ordered Sn0.75Ge0.25O2 (space group Immm, #71), Ga at the Sn position (Ga_Sn) (site 2 of 2), substituted fraction x = 1/6 / HSEsol / calculated widest gap near the Fermi level 1.677 eV / calculated gap between filled and empty levels 0.000 eV / net spin moment of the cell 0.988 μB / largest spin moment on one atom 0.146 μB
ordered K0.5Na0.5MgF3 (space group P4/mmm, #123), rubidium substitutional on potassium, 1 out of 4 / DFT-PBE / calculated widest gap near the Fermi level 6.611 eV / calculated gap between filled and empty levels 6.611 eV
tin carbide (space group P6_3mc, #186), N at the C position (N_C) (site 2 of 3), substituted fraction x = 1/18 / DFT-HSE06 / calculated widest gap near the Fermi level 0.935 eV / calculated gap between filled and empty levels 0.000 eV
Al4C3 (space group C2/m), neutral Al vacancy (site 2 of 2), under +1.2% of biaxial strain in the (11-20) plane, 28-atom cell / HSEsol (remark: doubtful: the moment doesn't fit the electron count, so bands are partly filled on this k-mesh) / calculated widest gap near the Fermi level 2.085 eV / calculated gap between filled and empty levels 0.000 eV / net spin moment of the cell 0.744 μB / largest spin moment on one atom 0.098 μB [experiment: undoped Al4C3 (R-3m): band gap = 3.0 eV (approximate value)]
WZ indium phosphide / DFT-PBEsol / calculated widest gap near the Fermi level 0.625 eV / calculated gap between filled and empty levels 0.625 eV [experiment: InP (P63mc): band gap = 1.42 eV (nanostructure, 300 K, photoluminescence)]
wurtzite aluminum nitride / PBE0 / calculated widest gap near the Fermi level 6.373 eV / calculated gap between filled and empty levels 6.373 eV [experiment: band gap = 6.2 eV (wurtzite, 298 K)]
B1 gallium nitride, neutral O at an interstitial site (O_i), 32-atom supercell / HSE06@PBE / calculated widest gap near the Fermi level 1.732 eV / calculated gap between filled and empty levels 1.732 eV [experiment: undoped GaN (2H, P63mc): band gap = 3.4 eV]
Ca2WMoO8 (space group C2, #5), N at the O position (N_O) (site 1 of 4), 6.25% N doping / DFT-PBE / calculated widest gap near the Fermi level 2.091 eV / calculated gap between filled and empty levels 0.756 eV
ordered Hf0.5Ti0.5O2 (space group P2_1, #4), neutral vacancy on the O sublattice (V_O) (site 4 of 4), 24-atom supercell / DFT-HSE06 / calculated widest gap near the Fermi level 2.578 eV / calculated gap between filled and empty levels 1.577 eV [experiment: Hf0.5Ti0.5O2 (orthorhombic, Pbcn): optical gap = 3.42 eV (film, annealed, indirect allowed transition, XPS Hf:Ti 0.38:0.62, optical absorption)]
sodium hydroxide (space group Pbcm, #57) / DFT-r2SCAN / calculated widest gap near the Fermi level 4.379 eV / calculated gap between filled and empty levels 4.379 eV
Li2ClBr (space group P4/mmm), neutral H interstitial, 32-atom cell / HSE06@PBE (remark: doubtful) / calculated widest gap near the Fermi level 3.329 eV
In3Al2PAs4 (space group Cm, #8), Sn at the As position (Sn_As) (site 1 of 4), substituted fraction x = 1/12 / DFT-HSE06 / calculated widest gap near the Fermi level 0.944 eV / calculated gap between filled and empty levels 0.000 eV